DFT results

Formula	Space group	System	experiment	Theory	Remark	Cell volume per atom [A^3/atom]
PbPd<sub>3</sub>Te<sub>4</sub>	Pmmm	-	-	LDA	-	28.7
MgHgS2	R3m	+1.5% biaxial strain in the (0001) plane	-	vdW-DF-cx	-	25.0
cubic perovskite CsHgF<sub>3</sub>	-	biaxial ε<sub>∥</sub> = -1%, (001) plane	unstrained CsHgF3 (Pm-3m): volume 19.09 Å³/atom (diffraction)	PBE+D3(BJ)	-	19.1
LiCuBi<sub>2</sub>S<sub>6</sub>	R3	biaxial ε<sub>∥</sub> = +1.2%, (0001) plane	-	PBEsol	-	21.2
NaCd	Pmmn	uniaxially strained by -2.4% along [100]	-	MACE-MPA-0 (machine-learned potential)	doubtful: it relaxed to a cell whose proportions differ from the given one's by over 8%	26.4
CoPt3Ni2Cu6	Pmm2	-	-	PET-OMat-S (machine-learned potential)	-	12.6
ZrNbCN	R3m	uniaxially strained by +1% along [11-20]	-	PET-MAD-S 1.6 (machine-learned potential)	-	11.9
L10 NiFe	-	biaxial ε<sub>∥</sub> = +1%, (001) plane	unstrained NiFe (P4/mmm): volume 11.49 Å³/atom (diffraction)	PBE	-	11.5
Cs<sub>2</sub>FCl	R-3m	-	-	PBE	-	35.7
fluorite-type SnO<sub>2</sub>	-	-	SnO2 (P42/mnm): volume 11.91 Å³/atom (diffraction)	AM05+SOC	-	10.9
Cu<sub>5</sub>CoSn<sub>2</sub>	Pmm2	under 2.5 GPa	-	PET-MAD-S 1.6 (machine-learned potential)	-	13.4
BNbC<sub>2</sub>	P3m1	-	-	r2SCAN	-	10.3
InBiS<sub>2</sub>	P3m1	under 3 GPa	-	rev-vdW-DF2	doubtful	29.6
NiSi	Cmmm	-	NiSi (Pnma): volume 12.15 Å³/atom (diffraction)	PBEsol	-	11.1
ZrTi<sub>3</sub>Si<sub>8</sub>	Pmm2	-	-	PBEsol	-	14.5
Co<sub>3</sub>Cu	I4/mmm	biaxial ε<sub>∥</sub> = -0.8%, (110) plane	-	PET-OMat-S (machine-learned potential)	-	11.0
TiTaAlC	P-6m2	-	-	PBE	-	14.2
HfSn2	P6222	-	-	r²SCAN+SOC	-	22.3
Au<sub>2</sub>SnCO	Amm2	-	-	PBEsol	-	15.8
half-Heusler LuNiBi	F-43m	-	-	PET-OMat-S+D3(BJ) (machine-learned potential)	-	21.0
HfW<sub>3</sub>Se<sub>8</sub>	P1	-	-	GFN1-xTB (tight binding)	-	20.3
Al<sub>3</sub>Sb<sub>2</sub>As	I-4m2	-	-	PBE	-	27.9
heazlewoodite (Ni<sub>3</sub>S<sub>2</sub>)	-	-	volume 13.60 Å³/atom (diffraction)	rev-vdW-DF2	-	13.2
FeAlF<sub>5</sub>	Immm	uniaxially strained by +1.5% along [010]	unstrained FeAlF5 (Immm): volume 11.71 Å³/atom (diffraction)	vdW-DF2	-	12.8